ZrPt2S2Se4 [P3m1, No. 156] by r²SCAN+D3(BJ) -> lattice constant a 3.688 Å, unit-cell edge length c 16.50 Å
Co8Ga [I4/mmm, No. 139], zinc-on-cobalt substitution (next to 11 Co and 1 Ga), with 4.17% zinc by GGA-PBEsol -> lattice constant a 7.457 Å, unit-cell edge length c 3.478 Å, average bond length at the dopant site (12 nearest neighbors) 2.494 Å, relative change in volume per atom 0.826 %
Ta3B2 [P4/mbm, No. 127], phosphorus-on-boron substitution, sublattice concentration 1/12 by r²SCAN -> lattice constant a 6.220 Å, unit-cell edge length c 3.308 Å, d_avg (doped site to nearest atom) 2.093 Å, relative change in volume per atom 1.578 %
FeGa4Al [I4/mcm, No. 140], germanium-on-aluminum substitution, sublattice concentration 1/4 by GGA-PBEsol -> lattice constant a 6.260 Å, unit-cell edge length c 9.382 Å, average bond length at the dopant site (2 nearest neighbors) 2.290 Å, relative change in volume per atom 0.407 %
KVN2 [I41/amd, No. 141] by HSE -> lattice constant a 5.782 Å, unit-cell edge length c 8.172 Å, calculated density 2.870 g/cm^3, mean nearest-neighbor separation 2.175 Å, mean bond length at the K site for 20-fold coordination 3.450 Å
Y2OS2 [P21/c, No. 14], selenium-on-sulfur substitution (5-fold site), sublattice concentration 1/16 by r²SCAN -> lattice constant a 8.317 Å, b 6.901 Å, unit-cell edge length c 6.874 Å, average bond length at the dopant site (5 nearest neighbors) 2.880 Å, relative change in volume per atom 0.722 %
BaBiSe3 [P-1] by r²SCAN -> lattice constant a 5.846 Å, b 8.150 Å, unit-cell edge length c 8.352 Å
EuI2 [Pbca, No. 61] by GGA-PBEsol -> lattice constant a 7.702 Å, b 14.77 Å, unit-cell edge length c 8.076 Å [experimental value: a = 7.83 Å (X-ray diffraction, on the paper's own axes)]